When rhombohedral Fe3Cd2Si (R-3m, #166) is calculated with DFT-PBEsol, the transverse speed of sound in a polycrystal is 2.957 km/s and the elastic Debye temperature is 409.5 K.

We ran DFT-PBEsol on orthorhombic Y3LaC8 (Immm, #71) and found that its longitudinal speed of sound in a polycrystal is 5.860 km/s, its transverse speed of sound in a polycrystal is 2.787 km/s and its elastic Debye temperature is 385.0 K.

When orthorhombic TaLaN2O (Fmm2, #42) is calculated with DFT-HSE06, the calculated band gap is 1.9 eV. When TaLaN2O (phase not stated) is measured, the optical gap is 2.0 eV (powder, diffuse reflectance onset).

We ran DFT-PBEsol on tetragonal Cd2SiTe4 (I-42m, #121) and found that its volume is 33 Å³ per atom.

When orthorhombic AlGa2N3 (Imm2, #44) ((001) in-plane biaxial strain of +1%) is calculated with M06, the calculated band gap is 4.4 eV. Experiment gives AlGa2N3 (alloy, P63mc) a band gap of 4.09 eV (film, photoluminescence peak).

We ran MS0 on cubic GaRh3 (Pm-3m, #221) and found that its formation energy is -0.3 eV per atom.

We ran DFT-PBEsol on rhombohedral In4NP2As (R3m, #160) (P = 2 GPa) and found that its density of states within about 0.2 eV of the Fermi level is 0.083 states/eV per atom.

We ran EAM (force field) on tetragonal Cu4Ni (I4/m, #87) ((001) in-plane biaxial strain of -1.2%) and found that its volume is 12 Å³ per atom.

When Ru2Ge3 (P-4c2) is calculated with DFT-HSE06, the calculated band gap is 0.8 eV. Experiment gives Ru2Ge3 (P-4c2) a band gap of 0.34 eV (tetragonal (high-temperature), high-temperature phase, from resistivity, resistivity vs temperature).

We ran DFT-r2SCAN on monoclinic AlGaLi2Se2S2 (C2, #5) and found that its formation energy is -1.2 eV per atom.

When trigonal Al2GaN3 (P3m1, #156) ((0001) in-plane biaxial strain of -2%) is calculated with DFT-r2SCAN, the lowest optical phonon at the zone centre (negative if imaginary) is 151.7 cm⁻¹, the mean lattice thermal conductivity at 300 K is 165.4 W/(m K), the lattice thermal conductivity across the c axis at 300 K is 199.6 W/(m K), the lattice thermal conductivity along the c axis at 300 K is 97.07 W/(m K) and the mean lattice thermal conductivity at 300 K with a single isotope of each element is 176.1 W/(m K).

When tetragonal TlTa2 (I4/mmm, #139) is calculated with DFT-HSE06, the volume is 19 Å³ per atom.

We ran PET-OMat-S (machine-learned potential) on tetragonal Pb5SSe3Te (I4mm, #107) (-0.75% uniaxial strain parallel to [001]) and found that its volume is 31 Å³ per atom.

We ran DFT-PBEsol on HfSiO4 (F-43m) and found that its formation energy is -3.1 eV per atom. Measurements on HfSiO4 (I41/amd) find a formation enthalpy of -2050 kJ/mol (powder, 298 K, drop solution calorimetry).

We ran PBEsol on HSE06 bands+SOC on trigonal Ga2BP3 (P3m1, #156) and found that its hole mobility at 300 K (in the basal plane) is 601.9 cm²/(V s), its hole mobility at 300 K (along c) is 219.2 cm²/(V s), its hole mobility at 300 K (along the stress) is 219.2 cm²/(V s) and its hole mobility at 300 K (across the stress, on average) is 601.9 cm²/(V s).

We ran DFT-HSE06 on triclinic Sn3Mg4GeSb8 (P1, #1) and found that its density is 4.601 g/cm³, its mean distance to the nearest neighbour is 2.758 Å, its lattice constant a is 7.491 Å, its lattice constant b is 7.867 Å, its lattice constant c is 9.188 Å and its mean distance from the Sb site to its 4 nearest neighbours is 2.803 Å.

We ran DFT-PBEsol on monoclinic AlGa3Sr2 (Cm, #8) (remark: without LO-TO splitting) and found that its highest zone-center phonon frequency is 261 cm⁻¹.

When Rb2SnMg2Te4 (C2/m) is calculated with DFT-PBEsol, the volume is 35 Å³ per atom.

We ran DFT-r2SCAN on cubic SnIrTiLi (F-43m, #216) and found that its mean electron effective mass is 0.88 electron masses.

When Sn5S2Se2Te (R3m) (+2.4% biaxial strain in the (10-10) plane, other dimensions held) is calculated with DFT-PBEsol, the calculated band gap is 0.0 eV.

We ran DFT-HSE06 on InGa2Al2P3Sb2 (Cm) and found that its highest zone-centre vibration of the computed cell is 414.1 cm⁻¹ and its energy of mixing from Ga3Al2P3Sb2 and In3Al2P3Sb2 in the Imm2 structure is 12.04 meV/atom.

We ran OFR2 on Si3GeC6 (Cm) (+0.75% biaxial strain in the (100) plane) and found that its energy relative to the unstrained cell is 1.424 meV/atom and its mean in-plane stress, positive in tension is 3.461 GPa.

We ran DFT (LDA) on cubic ZnCu2Mg (Fm-3m, #225) (using the MgAg2Zn cell parameters) and found that its density of states within about 0.2 eV of the Fermi level is 0.286 states/eV per atom, its mean Fermi velocity is 11.98 10⁵ m/s, its elastic constant C11 is 48.04 GPa, its elastic constant C12 is 36.45 GPa and its elastic constant C44 is -2.80 GPa.

When monoclinic V2MgS6 (C2/m, #12) is calculated with DFT-PBEsol (remark: doubtful), the static dielectric constant is 18.

We ran DFT-PBEsol on monoclinic HgPdTl2Cl6 (C2/m, #12) and found that its mean electron effective mass is 1.48 electron masses.

We ran PBEsol+D3(BJ) on CsKNa2S2 (P4mm) and found that its calculated band gap is 2.2 eV.

We ran DFT-r2SCAN on LuScGa4S8 (C2/m) and found that its density of states within about 0.4 eV of the Fermi level is 0.296 states/eV per atom, its shear modulus (Hill average) is 26.94 GPa, its Young's modulus (Hill average) is 72.15 GPa, its Poisson's ratio (Hill average) is 0.339, its longitudinal speed of sound in a polycrystal is 5.044 km/s and its transverse speed of sound in a polycrystal is 2.490 km/s.

We ran DFT-HSE06 on KNaSnF6 (P312) and found that its bulk modulus is 22 GPa.

When tetragonal MoFr2OBr5 (I4mm, #107) is calculated with HISS, the bulk modulus is 8 GPa.

When trigonal GeBi4Te7 (P-3m1, #164) ((0001) in-plane biaxial strain of -3%) is calculated with DFT (LDA), the energy relative to the unstrained cell is 14.31 meV/atom and the mean in-plane stress, positive in tension is -2.475 GPa.

When monoclinic Zr3CaSr2N6 (C2/m, #12) is calculated with HSE03, the longitudinal speed of sound in a polycrystal is 7.639 km/s, the transverse speed of sound in a polycrystal is 4.633 km/s and the elastic Debye temperature is 631.5 K.

When tetragonal Ni2YGeSb (I4mm, #107) is calculated with DFT-HSE06, the lowest optical phonon at the zone centre (negative if imaginary) is 51.21 cm⁻¹.